DFT results

* HfZrCO [R3m, #160]: PBEsol a 3.240 Å, lattice constant c 16.05 Å
* zinc-blende CdTe [F-43m], Hg substituting for Cd, 1 in 16: LDA a 6.424 Å, doped-site bond distance d_avg, averaged over the 4 nearest neighbours 2.793 Å, per-atom volume change ΔV/V0 0.094 %
* Sc2GaN3 [Immm, #71]: PBEsol a 3.111 Å, cell parameter along the b axis 4.467 Å, lattice constant c 9.221 Å, density 5.226 g/cm3, avg. NN distance rNN 2.169 Å, shortest interatomic distance d_min 2.156 Å
* SiC [R3m], Bi substituting for Si, under +2% of biaxial strain in the (111) plane, 1 in 16: PBEsol a 3.144 Å, lattice constant c 7.614 Å, doped-site bond distance d_avg, averaged over the 4 nearest neighbours 2.170 Å, per-atom volume change ΔV/V0 1.267 %
* Ga3Al2As5 [Cm, #8]: PBEsol a 13.34 Å, cell parameter along the b axis 4.028 Å, lattice constant c 9.848 Å, density 4.603 g/cm3, avg. NN distance rNN 2.461 Å, β angle of the conventional unit cell 119.6 deg
* Pt3Cu [Pmmm, #47]: PBE a 2.766 Å, cell parameter along the b axis 3.916 Å, lattice constant c 5.485 Å, density 18.14 g/cm3, avg. NN distance rNN 2.710 Å, shortest interatomic distance d_min 2.678 Å
* CdHgZnTe3 [Imm2, #44]: PBE a 4.578 Å, cell parameter along the b axis 4.584 Å, lattice constant c 19.50 Å, density 6.178 g/cm3, avg. NN distance rNN 2.783 Å, shortest interatomic distance d_min 2.710 Å
* rock-salt AgBr [Fm-3m]: PBE a 5.839 Å, density 6.266 g/cm3, avg. NN distance rNN 2.919 Å, average distance between Br and its 6 nearest neighbours 2.919 Å; vs observed: a = 5.77 Å (fcc), density = 6.5 g/cm³ (bromyrite, calculated from X-ray cell)
* WO3 [P4/nmm]: PBE a 5.343 Å, lattice constant c 4.015 Å; vs observed: a = 5.25, c = 3.915 Å (α (tetragonal), phase stable 720 to 900 C)
* As2S3 [P2_1/c, #14]: PBE+D3(BJ) a 4.029 Å, cell parameter along the b axis 9.357 Å, lattice constant c 12.22 Å, density 3.748 g/cm3, avg. NN distance rNN 2.295 Å, β angle of the conventional unit cell 108.8 deg; vs observed: a = 4.263, b = 9.606, c = 12.184 Å (monoclinic alpha (orpiment), 300 K, P21/c setting, synchrotron powder XRD, on the paper's own axes), density = 3.46 g/cm³ (orpiment, monoclinic)
* Co2HfSi2 [I4/mmm], In substituting for Si, 25% In: PBEsol a 3.780 Å, lattice constant c 9.841 Å, doped-site bond distance d_avg, averaged over the 5 nearest neighbours 2.449 Å, per-atom volume change ΔV/V0 8.540 %
* ScCu3In2O6 [C2/m]: PBEsol a 11.61 Å, cell parameter along the b axis 3.262 Å, lattice constant c 9.468 Å
* GeSSe [C2], Si substituting for Ge, 1 in 12: PBEsol a 10.84 Å, cell parameter along the b axis 5.776 Å, lattice constant c 5.577 Å, doped-site bond distance d_avg, averaged over the 4 nearest neighbours 2.215 Å, per-atom volume change ΔV/V0 -0.436 %
* SiSn [R-3m]: LDA a 4.212 Å, lattice constant c 20.55 Å, density 4.633 g/cm3, avg. NN distance rNN 2.456 Å, smallest separation between two non-hydrogen atoms 2.333 Å
* HfTiS2Se2 [P-3m1, #164], point defect Ta_Hf, 1 in 4: PBE+D3(BJ) a 3.501 Å, lattice constant c 11.58 Å, doped-site bond distance d_avg, averaged over the 6 nearest neighbours 2.592 Å, per-atom volume change ΔV/V0 -2.054 %
* GaAlP2 [P-4m2]: PBE a 3.896 Å, lattice constant c 5.504 Å, density 3.153 g/cm3, avg. NN distance rNN 2.383 Å, average distance between P and its 4 nearest neighbours 2.385 Å
* wurtzite AlP [P6_3mc, #186]: r2SCAN a 3.862 Å, lattice constant c 6.346 Å
* Na2CoGaO4 [C2/m, #12]: PBEsol a 10.61 Å, cell parameter along the b axis 2.939 Å, lattice constant c 5.080 Å, density 5.066 g/cm3, avg. NN distance rNN 2.044 Å, β angle of the conventional unit cell 99.01 deg
* CaCu5-type YCo5, point defect Fe_Co (6-fold site), 3.33% Fe: PBEsol a 4.847 Å, lattice constant c 3.896 Å, doped-site bond distance d_avg, averaged over the 6 nearest neighbours 2.406 Å, per-atom volume change ΔV/V0 0.293 %
* alpha-PbO2-type GeO2 [Pbcn, #60]: PBEsol a 4.333 Å, cell parameter along the b axis 5.354 Å, lattice constant c 4.805 Å
* AlTaO4 [I4_1md, #109], point defect Zn_Al, 1 in 6: PBE a 6.577 Å, lattice constant c 5.999 Å, doped-site bond distance d_avg, averaged over the 6 nearest neighbours 2.097 Å, per-atom volume change ΔV/V0 1.964 %
* AlB3N4 [Cm], Si substituting for N (site 5 of 8), 12.5% Si: PBE a 11.06 Å, cell parameter along the b axis 2.692 Å, lattice constant c 10.58 Å, doped-site bond distance d_avg, averaged over the 4 nearest neighbours 2.053 Å, per-atom volume change ΔV/V0 16.54 %
* Al6AsP2Sb3 [Cm, #8]: PBEsol a 7.157 Å, cell parameter along the b axis 12.40 Å, lattice constant c 7.190 Å, density 3.664 g/cm3, avg. NN distance rNN 2.464 Å, β angle of the conventional unit cell 109.4 deg
* β-Si3N4 [P63/m], C substituting for N (site 1 of 2), 1 in 16: PBEsol a 7.690 Å, lattice constant c 2.905 Å, doped-site bond distance d_avg, averaged over the 3 nearest neighbours 1.815 Å, per-atom volume change ΔV/V0 1.447 %